Calculated properties

Formula & Space group & System & Theory & Remark & Result & lab value \\
\hline
LaRuPbSi & P21/m & - & MACE-MPA-0 (machine-learned potential) & - & softest optical mode frequency at q = 0 (negative if unstable) 49.72 cm⁻¹ & - \\
tetragonal platinum lead germanide Pt$_{5}$PbGe & P4/mmm & - & DFT (LDA) & - & c$_{33}$ 300.6 GPa; c$_{44}$ 67.23 GPa; Poisson's ratio (Hill) 0.364; longitudinal sound velocity v$_{l}$ (polycrystalline) 4.144 km/s; transverse acoustic velocity v$_{T}$ in polycrystalline form 1.919 km/s; Debye temperature from elastic constants 253.2 K & - \\
tetragonal scheelite bismuth vanadate & - & uniaxially strained by -2% along [001] & DFT (PBEsol) & - & directionally averaged hole effective mass (harmonic mean) 1.096 m₀; elastic strain energy 1.983 meV atom⁻¹; σ (uniaxial, tension positive) -2.542 GPa & - \\
monoclinic AsOF & P2$_{1}$ & starting from the P1 structure & rev-vdW-DF2 & - & minimum distance from As to any other atom 1.809 angstrom & - \\
Al2S3 & C2/c & on the lattice of Al2Se3 & DFT (r2SCAN) & - & mean nearest-neighbor separation 2.333 angstrom; average distance from the S site to its 4 nearest neighbors 2.552 angstrom & - \\
ZnHg2SSe2 & P3m1 & - & MS-B86bl & - & density of electronic states g(E) within roughly 0.2 eV on either side of the Fermi level 0.436 states/eV per atom & - \\
K2CaTiSe4 & P-1 & P-1 order & DFT (r2SCAN) & - & enthalpy of formation -1.62 eV per atom & - \\
tetragonal magnesium copper zinc oxide MgCuZn$_{2}$O$_{4}$ & I$\bar{4}$2m & under an applied pressure of 2 GPa & BEEF-vdW & - & V/N 12.2 Å³/atom & - \\
orthorhombic strontium copper oxide SrCu$_{2}$O$_{3}$ & Pmmn & uniaxially strained by -3% along [001] & BLYP & - & V/N 14.1 Å³/atom & - \\
orthorhombic potassium palladium selenide K$_{2}$PdSe$_{2}$ & Cmc2$_{1}$ & - & PET-OMat-S (machine-learned potential) & - & enthalpy of formation -0.90 eV per atom & - \\
C5H8N4O4 & Cc & - & r2SCAN+D4 & - & directionally averaged hole effective mass (harmonic mean) 3.416 m₀ & - \\
orthorhombic ordered Sn$_{0.25}$Ge$_{0.75}$Te & Pmmm & - & DFT (r2SCAN) & - & optical reflectance for 589 nm light 74.96 %; n at 589 nm 3.207; absorption index k at 589 nm 5.790; n at 193 nm 1.657; absorption index k at 193 nm 1.482 & - \\
monoclinic niobium palladium oxide Nb$_{3}$PdO$_{8}$ & Cm & - & r2SCAN+rVV10 & - & density of electronic states g(E) within roughly 0.4 eV on either side of the Fermi level 0.227 states/eV per atom & - \\
trigonal Nb$_{2}$Co intermetallic & P$\bar{3}$m1 & (0001) plane strained biaxially by -3% & DFT (PBEsol) & - & density of electronic states g(E) within roughly 0.2 eV on either side of the Fermi level 0.909 states/eV per atom; spin polarisation near the Fermi level 20.44 %; largest on-site spin moment 0.841 Bohr magnetons; magnetocrystalline anisotropy energy (positive for an easy axis) 0.021 meV atom⁻¹; MAE density (easy axis if positive) 0.229 MJ/m³; m$_{L}$ (most magnetic element) 0.043 Bohr magnetons & - \\
NbIrAgAl & P42/mmc & - & DFT (r2SCAN) & - & ρ$_{calc}$ 10.95 g/cm³; mean nearest-neighbor separation 2.754 angstrom; a 4.670 angstrom; unit-cell edge length c 5.842 angstrom; average distance from the Ag site to its 14 nearest neighbors 2.934 angstrom & - \\
tetragonal Ta$_{2}$Mo$_{5}$ intermetallic & I4/mmm & - & DFT (PBEsol) & - & enthalpy of formation -0.15 eV per atom & - \\
trigonal GeSi$_{2}$ & P$\bar{3}$m1 & - & GFN1-xTB (tight binding) & - & V/N 22.7 Å³/atom & - \\
Heusler HfCo$_{2}$Sn & Fm$\bar{3}$m & - & DFT (PBEsol) & - & Fermi velocity averaged over the Fermi surface 2.713 10⁵ m/s; largest on-site spin moment 1.051 Bohr magnetons & - \\
tetragonal Fe$_{5}$CoRh$_{2}$ intermetallic & I4/mmm & (001) plane strained biaxially by -0.75% & HISS & - & density of electronic states g(E) within roughly 0.2 eV on either side of the Fermi level 0.181 states/eV per atom; spin polarisation near the Fermi level -8.53 %; largest on-site spin moment 3.392 Bohr magnetons & - \\
trigonal calcium magnesium cobalt silicide CaMgCo$_{2}$Si$_{2}$ & P$\bar{3}$m1 & - & DFT (r2SCAN) & - & magnetization M 0.18 Bohr magnetons per atom & - \\
monoclinic Na$_{4}$K$_{2}$I$_{5}$Cl & C2/m & [010], [001] shear strain component = +2.4% & DFT (r2SCAN) & - & directionally averaged hole effective mass (harmonic mean) 0.996 m₀; shear stress 0.187 GPa & - \\
Zr2Ti2CrN5 & Cm & spins up-up-down & sX-LDA & - & largest on-site spin moment 3.027 Bohr magnetons & - \\
hexagonal nickel molybdenum oxide Ni$_{2}$Mo$_{3}$O$_{8}$ & P6$_{3}$mc & uniaxially strained by -1% along [0001] & DFT (PBEsol) & doubtful: a label or description may not fit the structure that was computed & density of electronic states g(E) within roughly 0.4 eV on either side of the Fermi level 0.413 states/eV per atom; spin polarisation near the Fermi level -32.81 %; largest on-site spin moment 1.449 Bohr magnetons; elastic strain energy 0.639 meV atom⁻¹; σ (uniaxial, tension positive) -1.442 GPa & unstrained Ni2Mo3O8 (hexagonal, polar honeycomb M2Mo3O8 type, P63mc): ordered moment = 1.1 μB (single crystal, for Ni, 2 K, single-crystal neutron diffraction) \\
cubic ytterbium palladium boride YbPd$_{3}$B & Pm$\bar{3}$m & - & HISS & - & theoretical band gap E$_{g}$ 0.00 eV & - \\
orthorhombic scandium gallium antimonide Sc$_{2}$GaSb & Cmcm & uniaxially strained by -3.6% along [001] & WC & - & density of electronic states g(E) within roughly 0.2 eV on either side of the Fermi level 0.524 states/eV per atom & - \\
monoclinic Ga$_{2}$BNP$_{2}$ & Cm & - & r2SCAN+rVV10 & - & theoretical band gap E$_{g}$ 0.52 eV & - \\
Pb5S2SeTe2 & I4mm & - & DFT (LDA) & - & theoretical band gap E$_{g}$ 0.57 eV & - \\
BaCaZnSe3 & P1 & P1 order with 61% unlike pairs & DFT (r2SCAN) & - & enthalpy of formation -1.79 eV per atom & - \\
MgLa2GeO6 & R-3 & - & DFT (r2SCAN) & - & electron band mass 1.78 m₀ & - \\
tetragonal Hf$_{5}$Mn$_{4}$Cu intermetallic & P4/mmm & uniaxially strained by -1.2% along [110] & hybrid DFT (HSE06) & - & theoretical band gap E$_{g}$ 0.00 eV & - \\
orthorhombic Ru$_{2}$Pt$_{4}$CoCu intermetallic & C222 & - & TM & doubtful: it includes the strain energy of another functional's geometry & enthalpy of formation 0.05 eV per atom & - \\
Pb2Lu2O5 & P4/mmm & on the lattice of Ba2Lu2O5 & mBJ & - & electron band mass 0.37 m₀ & - \\